| Crystal | Space group | Case | Method | Remark | Result | experimental value |
|---|---|---|---|---|---|---|
| Ti5Al2C3 | R-3m | dilute Sb solute | r2SCAN meta-GGA | - | heat of solution of antimony on the aluminum sublattice -1.54 eV; solution energy of Sb on the Al site at saturation -0.64 eV; change in supercell volume on replacing one aluminum atom with antimony 1.7 Å3 | - |
| indium vanadate (InVO4) | I41/amd | - | an optimally tuned hybrid (PBE-based, with a spin-orbit correction) | - | computed Eg^dir − Eg (optimally tuned hybrid) 0.00 eV | - |
| A15 V3Ge | Pm-3n | - | r2SCAN meta-GGA | - | elongation of the equilibrium crystal shape 1; flatness of the equilibrium crystal shape 1; weighted surface energy of the Wulff shape 2.26 J/m^2; 5 nm particle formation energy -0.155 eV atom⁻¹; equilibrium crystal shape (ECS) sphericity Ψ 0.98 | - |
| lithium lanthanum tungstate (LiLaW2O8) | P-1 | - | HSE06 hybrid DFT | - | computed minimum direct band gap 5.26 eV; mass per unit volume 6.60 g/cm³; energy above the lowest-energy combination of other phases 1 meV/atom | - |
| Sn4Rh5Pr2 | Fmmm | - | r2SCAN meta-GGA | - | incompressibility 120 GPa | - |
| Ga2FeF9 | P-3c1 | - | HSEsol | - | computed minimum direct band gap 5.38 eV; computed band gap including spin-orbit coupling 5.34 eV; mass per unit volume 4.19 g/cm³ | - |
| AgInTeS | I212121 | - | an optimally tuned hybrid (PBE-based, with a spin-orbit correction) | - | computed Eg^dir − Eg (optimally tuned hybrid) 0.00 eV | - |
| manganese titanate-II | - | - | r2SCAN+U | - | largest atomic magnetic moment 4.16 Bohr magnetons; magnetisation μ0M 0.00 T; FM stabilisation energy against the most favourable competing order -22 meV per magnetic atom | ordered moment = 3.9 μB (for Mn, 2 K, neutron diffraction) |
| HgMg2S3 | Cmc21 | - | r2SCAN meta-GGA | - | electron effective mass 0.29 mₑ | - |
| Heusler FeRu2Si(331) surface | - | - | r2SCAN meta-GGA | - | surface energy σ 2.77 J/m^2 | - |
| PdMgCe | P-62m | - | r2SCAN meta-GGA | - | mean atomic volume 23.3 A^3/atom | volume = 23.25 Å³/atom (diffraction) |
| strontium magnesium fluoride (SrMgF4) | Cmc21 | - | r2SCAN+rVV10 | - | computed energy band gap 7.73 eV | - |
| AlRu4Ge3(10-14) surface | R3 | - | r2SCAN meta-GGA | - | surface energy σ 2.17 J/m^2 | - |
| cubic perovskite lanthanum aluminate | - | neutral O vacancy (V_O), O-rich | HSE06 hybrid DFT | - | defect formation enthalpy ΔHf 6.37 eV | - |
| magnesium zirconate (MgZrO3) | R-3 | - | RPA on RPBE's orbitals, for r2SCAN's lowest face | - | surface energy γ (RPA) 1.08 J/m^2 | - |
| MgTi2O5 | C2/c | - | r2SCAN+U | - | net magnetic moment μ 0.00 μB/atom | - |
| TlAsO2(210) surface | Pbcm | - | r2SCAN meta-GGA | - | surface energy σ 0.19 J/m^2 | - |
| AgMoO6As | Pnma | - | r2SCAN meta-GGA | - | incompressibility 62 GPa | - |
| Ga8FeEr2 | P4/mmm | - | r2SCAN meta-GGA | - | incompressibility 82 GPa | - |
| Sn3SrS4 | Pm | - | DD-RSH-CAM with spin-orbit coupling | - | computed energy band gap 0.99 eV | - |
| InSb2S4I | C2/m | - | the study of doping limits (r2SCAN+rVV10, against HSE06's band edges) | - | VBM-referenced Fermi energy at the hole-doping limit 0.80 eV; upper limit of the Fermi level under n-type doping, measured down from the CBM 0.53 eV | - |
| FeGeSi30(001) surface | P1 | no spin | r2SCAN meta-GGA | may be polar | surface energy σ 1.40 J/m^2 | - |
| AgNa2P | Cmcm | - | r2SCAN+rVV10 | - | mass per unit volume 3.64 g/cm³; energy above the lowest-energy combination of other phases -48 meV/atom; cohesive energy 2.66 eV atom⁻¹ | - |
| Ag2Pd7(0001) surface | P-31m | - | r2SCAN+rVV10 | - | electron work function 5.36 eV | - |
| Na2AgIn3 | Cm | (10-1) surface | RPBE | - | RPBE E_ads(N2, molecular) -0.07 eV | - |
| cesium triborate (CsB3O5) | P212121 | - | r2SCAN meta-GGA | - | mean atomic volume 13.7 A^3/atom | volume = 13.49 Å³/atom (diffraction) |
| Pt8Hf | I4/mmm | - | r2SCAN meta-GGA | - | mean atomic volume 15.6 A^3/atom | - |
| Pt3GaB | R32 | - | r2SCAN meta-GGA | - | incompressibility 187 GPa | - |
| GaTi2C MAX phase(10-10) surface | - | - | the study of adsorption in HSE06+D4 (starting from r2SCAN's structures) | - | chlorine adsorption energy E_ads at the HSE06-D4 level -2.411 eV | - |
| Zn2Si2AsP3 | C2 | - | the study of doping limits (r2SCAN, against HSE06's band edges) | - | upper limit of the Fermi level under n-type doping, measured down from the CBM 0.13 eV; VBM-referenced Fermi energy at the hole-doping limit -0.09 eV | - |
| NiBaSi2 | Pmmn | - | r2SCAN meta-GGA | - | shear modulus μ 30 GPa; Young's modulus 79 GPa | - |
| CaCuIn3 | Pnma | - | r2SCAN+rVV10 | - | mean atomic volume 22.6 A^3/atom | - |